Computed values

Compound & Symmetry & System & Theory & Remark & Atomic volume [Å³ per atom] & observed \\
\hline
BiVF$_{6}$ & #148 & - & WC & doubtful: it relaxed to a cell whose proportions differ from the given one's by over 8% & 14.8 & - \\
C$_{4}$H$_{8}$N$_{2}$O$_{2}$Se & #2 & uniaxially strained by -1.5% along [010] & r2SCAN+D3(BJ) & - & 9.6 & - \\
BaCaMn$_{4}$P$_{4}$ & #6 & - & r2SCAN & doubtful & 19.8 & - \\
Zr8Ru3Pd & P4/mmm & - & r2SCAN & - & 19.3 & - \\
MgC$_{2}$ & #136 & - & LDA & - & 12.2 & - \\
VSi2C3 & Cmc21 & Cmc21 order with 33% unlike pairs & SevenNet-l3i5 (machine-learned potential) & - & 10.6 & - \\
AgIn8Bi2 & C2/m & - & PBEsol & - & 25.9 & - \\
La$_{3}$Si$_{2}$C$_{2}$ & #139 & - & LDA & - & 20.3 & - \\
Xe & #229 & - & r2SCAN+D4 & - & 63.4 & - \\
C$_{4}$H$_{2}$N$_{2}$O$_{4}$ & #14 & - & r2SCAN+D3(BJ) & - & 9.6 & volume = 10.12 Å³/atom (293 K, diffraction) \\
KRb₅Ag₂Br₄ & C2/m, No. 12 & ε_[100] = -1.5%, uniaxial & MACE-MPA-0 (machine-learned potential) & - & 43.3 & - \\
ordered Ge$_{0.125}$Si$_{0.875}$ & #8 & -1.6% (010) biaxial strain & GFN1-xTB (tight binding) & - & 21.8 & - \\
ZrNi$_{2}$Sb & #225 & - & PBEsol & - & 15.2 & - \\
Ga2B2NAs3 & Amm2 & - & r2SCAN & - & 15.5 & - \\
InGa$_{3}$Al$_{2}$N$_{6}$ & #146 & -2% (11$\bar{2}$0) biaxial strain & PET-OMat-S (machine-learned potential) & - & 11.7 & - \\
Ru$_{4}$IrNi & #156 & - & PBEsol & - & 13.1 & - \\
CsRbOsCl$_{4}$Br$_{2}$ & #119 & - & r2SCAN & - & 30.7 & - \\
CuAgMgSiSe2Te2 & C2 & - & r2SCAN & - & 26.3 & - \\
SeO$_{2}$ & #26 & +1% (010) biaxial strain & LDA & - & 13.2 & unstrained SeO2 (P42/mbc): volume = 14.65 Å³/atom (173 K, diffraction) \\
ordered Hf$_{0.2}$Zr$_{0.8}$N & #139 & -2.4% (001) biaxial strain & PBEsol & - & 11.3 & - \\
FeTi$_{2}$Te$_{4}$ & #12 & - & N12 & - & 20.4 & - \\
Y$_{4}$AuZn & #123 & -1.2% (001) biaxial strain & PBEsol & - & 25.1 & - \\
Cd$_{4}$SSe$_{2}$Te & #25 & at 2 GPa & SevenNet-l3i5 (machine-learned potential) & - & 29.1 & - \\
Hf3SiO & Cmcm & at 4.5 GPa & PBEsol & - & 15.1 & - \\